Simulation summary

When CdZnSe2 (space group P3m1) (biaxially strained by -3.6% in the (0001) plane, cell otherwise fixed) is calculated with DFT-PBEsol, the min. optical phonon freq. at Γ (imag. as negative) is 30.74 1/cm.
When SnInO4 (space group I-4m2) (biaxially strained by -3.6% in the (110) plane, cell otherwise fixed) is calculated with DFT (r2SCAN) (remark: doubtful), the strain energy per atom is 34.44 meV per atom.
We ran hybrid DFT (HSE06) on MgHgZn2TeSe3 (space group Cm) (biaxial ε_∥ = +1.5%, (001) plane) and found that its calculated energy band gap is 1.74 eV.
When C8H8BrNO2 (space group P21) is calculated with DD-RSH-CAM, the calculated energy band gap is 4.89 eV.
We ran DFT-PBEsol on monoclinic ZrO2 (space group P21/c) (+6.75% shear strain between [100] and [010]) and found that its strain energy per atom is 21.61 meV per atom and its tangential stress is 8.701 GPa.
We ran SevenNet-0 (machine-learned potential) on Mo8Ni (space group I4/mmm) and found that its cell volume per atom is 15.4 A^3/atom.
We ran hybrid DFT (HSE06) on Ca8Rh (space group Fm-3m) (remark: without LO-TO splitting) and found that its top zone-centre optical mode is 207 1/cm.
When Ru5Mo3 (space group P4/mmm) is calculated with HSEsol, the calculated energy band gap is 0.00 eV.
When Hf2MoSiC4 (space group P3m1) is calculated with RPA@r2SCAN, the formation enthalpy is 0.05 eV/atom.
When TlSbF6 (space group R-3) is calculated with DFT (LDA), the average electron effective mass is 1.22 m0.
We ran DFT-PBEsol on Li3NbO4 (space group C2/m) and found that its incompressibility is 99 GPa.
When Ir3CuZn4 (space group Cmmm) is calculated with SevenNet-0 (machine-learned potential), the cell volume per atom is 13.9 A^3/atom.
We ran DFT (r2SCAN) on Mn2CoSn (space group F-43m) (15 GPa) and found that its net spin moment is 2.17 μB/atom. Experimentally, Mn2CoSn (F-43m) at ambient pressure has a saturation moment per atom of 0.745 μB (polycrystal, 5 K, SQUID).
When Ca4Bi4O8IBr3 (space group Cm) (biaxial ε_∥ = -0.5%, (010) plane) is calculated with MACE-MPA-0 (machine-learned potential), the strain energy per atom is 0.333 meV per atom and the mean in-plane normal stress in the tension-positive convention is -0.502 GPa.
We ran DD-PBE0 on NaCdI3 (space group R-3) and found that its calculated energy band gap is 3.88 eV.
When Ta3TiC4 (space group Pm-3m) is calculated with MS2, the formation enthalpy is -0.71 eV/atom.